First-principles data

Calculations on Zr2Si3C3Sn2 (No. 156) (under an applied pressure of 4 GPa) with r²SCAN yield a computed band gap E_g of 0.0 eV. With GGA-PBE, we obtain for TiPt (No. 123) a density of states within about 0.4 eV of the Fermi energy of 1.128 states/eV per atom. Calculations on ZrAl2SrO6 (No. 155) with WC (remark: doubtful) yield an orientationally averaged effective hole mass (harmonic average) of 1.938 m_0. Calculations on NbVS3Te (P3m1) with MACE-MPA-0 (machine-learned potential) (remark: doubtful: it includes the strain energy of another functional's geometry) yield a formation energy from the elements of -0.8 eV per atom. With GGA-PBEsol, we obtain for CuSi3 (P-6m2) (remark: doubtful) a density of states within about 0.2 eV of the Fermi energy of 0.360 states/eV per atom and an average Fermi velocity of 9.951 10⁵ m/s. Calculations on Ga2In3ScAs6 (No. 8) with PET-OMAD-S+D3(BJ) (machine-learned potential) yield a V/N of 25 A^3/atom. Calculations on HfO2 (P42/nmc) with DFT-LDA yield an average electron effective mass of 0.77 m_0. Calculations on ordered PbS0.5Se0.5 (No. 166) with GGA-PBE yield a bulk elastic modulus of 50 GPa. Calculations on PdCo3 (No. 12) (ε_biax = -0.75% in the (001) plane) with MEAM (force field) yield a V/N of 12 A^3/atom. Calculations on cubic ZrO2 (Fm-3m) with GGA-PBE yield an average electron effective mass of 0.83 m_0. With PBE+D3(BJ), we obtain for LiKHI (No. 99) (ε_biax = +3% in the (100) plane) (remark: doubtful) an orientationally averaged effective hole mass (harmonic average) of 0.632 m_0. Calculations on NbC (No. 187) (at the lattice parameters of NbN) with PET-OMAD-S (machine-learned potential) yield a Hill shear modulus of 132.8 GPa, a Young's modulus (Voigt–Reuss–Hill average) of 351.9 GPa, an elastic tensor component C11 of 515.1 GPa, an elastic tensor component C12 of 224.7 GPa, an elastic tensor component C13 of 214.9 GPa and an elastic tensor component C33 of 705.4 GPa. Measurements on unstrained NbC (B1, Fm-3m) find a shear modulus of 188 GPa (300 K). Measurements on unstrained NbC (Fm-3m) find a Young's modulus of 580 GPa. With PBE+D3(BJ), we obtain for GaAuSe2 (No. 156) (at the lattice parameters of AuScSe2) a density of states within about 0.2 eV of the Fermi energy of 0.266 states/eV per atom. With GW (G0W0 from PBE), we obtain for cubic BaCl2 (ε_[001] = -1.5%, uniaxial) a computed min. direct gap of 7.760 eV. Calculations on Co2NiGaN (P4/mmm) with r²SCAN yield a magnetic moment of 0.4 μB/atom. Calculations on Ag3NaCl4 (No. 215) with GFN1-xTB (tight binding) yield an elastic tensor component C44 of 4.37 GPa. With rev-vdW-DF2, we obtain for alpha-GeS (ε_biax = -2.4% in the (100) plane) a V/N of 20 A^3/atom. When unstrained GeS (Pnma) is measured, the volume is 20.48 Å³/atom (diffraction). With PET-OMat-S (machine-learned potential), we obtain for matlockite (PbFCl) a V/N of 21 A^3/atom. Measurements on it find a volume of 20.40 Å³/atom (diffraction). With DFT-LDA, we obtain for fcc Pd (under an applied pressure of 20 GPa) a V/N of 13 A^3/atom. As measured, Pd (Fm-3m) at ambient pressure has a volume of 14.71 Å³/atom (diffraction). With GGA-PBEsol, we obtain for ordered HgS0.5Se0.25Te0.25 (No. 156) (P3m1 configuration, 10% heteroatomic pairs) (remark: doubtful) a formation energy from the elements of -0.1 eV per atom. With GGA-PBE, we obtain for Pt3Ir3Mn2B2 (No. 99) a formation energy from the elements of -0.1 eV per atom. With PET-OMat-S (machine-learned potential), we obtain for In3PSb2 (P3m1) a formation energy from the elements of -0.1 eV per atom. With GGA-PBE, we obtain for IrZnSr3O6 (No. 167) (remark: doubtful) a density of states within about 0.4 eV of the Fermi energy of 0.342 states/eV per atom and a spin polarization around the Fermi energy of -46.29 %. With LDA (VWN), we obtain for CoGe2 (Cmce) (-0.5% biaxial strain in the (001) plane) a density of states within about 0.4 eV of the Fermi energy of 0.413 states/eV per atom. With MACE-MPA-0 (machine-learned potential), we obtain for PbMgO3 (No. 161) a bulk elastic modulus of 122 GPa. With r²SCAN, we obtain for ordered In0.5Al1.5Se3 (No. 8) a formation energy from the elements of -0.9 eV per atom. With GGA-PBE, we obtain for ordered Ta0.25Nb0.75N (No. 6) (ε_[010] = -0.5%, uniaxial) a computed band gap E_g of 0.0 eV. Calculations on wurtzite GaN (No. 186) (+2.4% (10-10) biaxial strain, out-of-plane dimension fixed) with HSE06@PBE yield a computed band gap E_g of 2.4 eV. Experiment gives unstrained GaN (P63mc) a band gap of 3.5 eV (bulk). With PBE+D3(BJ), we obtain for In5GaPBi5 (No. 25) a formation energy from the elements of 0.0 eV per atom. With GGA-PBE, we obtain for BaCaTi2O6 (Imm2) (-1% uniaxial strain along [100]) an a-axis lattice constant of 5.573 Å, a b-axis lattice constant of 7.861 Å, a unit cell dimension c of 5.766 Å, a ρ of 4.854 g cm⁻³, an average nearest-neighbour interatomic distance of 2.015 Å and a shortest Ti–neighbor distance in the first coordination shell of 1.849 Å. With GGA-PBE, we obtain for TiSiC2 (No. 156) (+4.5% axial strain along [1-100] at fixed cross-section) an E_strain of 22.42 meV atom⁻¹ and a uniaxial stress (tension positive) of 13.64 GPa. Calculations on Co2PtPdO4 (No. 10) with PET-MAD-S 1.6 (machine-learned potential) yield a softest optical mode frequency at q = 0 (negative if unstable) of 118.7 1/cm.